Calculated properties

Calculations on SnHfSr₂O₆ [No. 83] with SevenNet-l3i5 (machine-learned potential) (remark: without LO-TO splitting) yield a top zone-centre optical mode of 745 1/cm.
With DFT-PBEsol, we obtain for lead(II) titanate [No. 194] (on the lattice of BaTiO3) (remark: without LO-TO splitting) a top zone-centre optical mode of 789 1/cm. Experimentally, unstrained PbTiO3 (tetragonal, P4mm) has a highest zone-centre phonon of 794 cm⁻¹ (single crystal, A1(LO3) mode, Raman).
Calculations on CuKH₃ [No. 221] with PET-OMat-S (machine-learned potential) (remark: without LO-TO splitting) yield a top zone-centre optical mode of 977 1/cm.
With DFT (r2SCAN), we obtain for B2 RuHf (-3% biaxial strain in the (110) plane) (remark: without LO-TO splitting) a top zone-centre optical mode of 197 1/cm.
With PET-MAD-S 1.6 (machine-learned potential), we obtain for Nb₄TaZrN₆ [No. 156] (remark: without LO-TO splitting) a top zone-centre optical mode of 679 1/cm.
Calculations on ordered PtSn₀.₅Si₀.₅ [No. 26] with PET-MAD-S 1.6 (machine-learned potential) (remark: without LO-TO splitting) yield a top zone-centre optical mode of 398 1/cm.
With MACE-MPA-0 (machine-learned potential), we obtain for Fe6CoMnNi2 [P4mm] (remark: without LO-TO splitting) a top zone-centre optical mode of 259 1/cm.
With PET-OMat-S (machine-learned potential), we obtain for MnFeNi6 [P4/mmm] (remark: without LO-TO splitting) a top zone-centre optical mode of 283 1/cm.
With PET-OMAD-S (machine-learned potential), we obtain for Pt₂Ti₂SiGe [No. 115] (-3.6% uniaxial strain along [100], other dimensions held) (remark: without LO-TO splitting) a top zone-centre optical mode of 358 1/cm.
Calculations on diantimony tritelluride [No. 166] (at 8 GPa) with PBE+D3 (remark: without LO-TO splitting) yield a top zone-centre optical mode of 180 1/cm. As measured, Sb2Te3 (R-3m) at ambient pressure has a highest zone-centre phonon of 166.4 cm⁻¹ (Raman).
With PET-MAD-S 1.6 (machine-learned potential), we obtain for Ru₂Nb [No. 227] (remark: without LO-TO splitting) a top zone-centre optical mode of 312 1/cm.
Calculations on marcasite-type osmium diphosphide with DFT (r2SCAN) (remark: without LO-TO splitting) yield a top zone-centre optical mode of 538 1/cm.
With DFT-PBE, we obtain for Mg2FeH6 [Fm-3m] (remark: without LO-TO splitting) a top zone-centre optical mode of 1915 1/cm. When it is measured, the highest zone-centre phonon is 1873 cm⁻¹ (Raman and inelastic neutron scattering).
With MACE-MPA-0 (machine-learned potential), we obtain for Sr2NbSnO6 [I4/m] (remark: without LO-TO splitting) a top zone-centre optical mode of 523 1/cm.
With AM05, we obtain for PbGa4 [P4/nbm] (remark: without LO-TO splitting) a top zone-centre optical mode of 173 1/cm.
With PET-MAD-S 1.6 (machine-learned potential), we obtain for Zr₂CN [No. 123] (+3% biaxial strain in the (100) plane) (remark: without LO-TO splitting) a top zone-centre optical mode of 456 1/cm.
With DFT (LDA), we obtain for CuCdCa₂S₄ [No. 123] (remark: without LO-TO splitting) a top zone-centre optical mode of 347 1/cm.
With SevenNet-l3i5 (machine-learned potential), we obtain for ordered Ge₀.₃₇₅Si₀.₆₂₅ [No. 38] (-2.4% uniaxial strain along [010], other dimensions held) (remark: without LO-TO splitting) a top zone-centre optical mode of 446 1/cm.
With DFT-PBEsol, we obtain for YSi₂TaO₈ [No. 119] (+1.5% shear strain between [001] and [110]) (remark: without LO-TO splitting) a top zone-centre optical mode of 1049 1/cm.
Calculations on ordered Ta₁.₅Nb₁.₅C₂ [No. 156] with MACE-MPA-0 (machine-learned potential) (remark: without LO-TO splitting) yield a top zone-centre optical mode of 616 1/cm.
With PET-OMat-S (machine-learned potential), we obtain for SbGaAlP3 [P3m1] (remark: without LO-TO splitting) a top zone-centre optical mode of 431 1/cm.
Calculations on PbZrSr₂O₆ [No. 123] with PET-OMat-S (machine-learned potential) (remark: without LO-TO splitting) yield a top zone-centre optical mode of 742 1/cm.
Calculations on Nb₂CN [No. 164] (-1% biaxial strain in the (0001) plane) with DFT-PBEsol (remark: without LO-TO splitting) yield a top zone-centre optical mode of 737 1/cm.
With PET-OMat-S (machine-learned potential), we obtain for Zn₄PbMgS₆ [No. 160] (remark: without LO-TO splitting) a top zone-centre optical mode of 367 1/cm.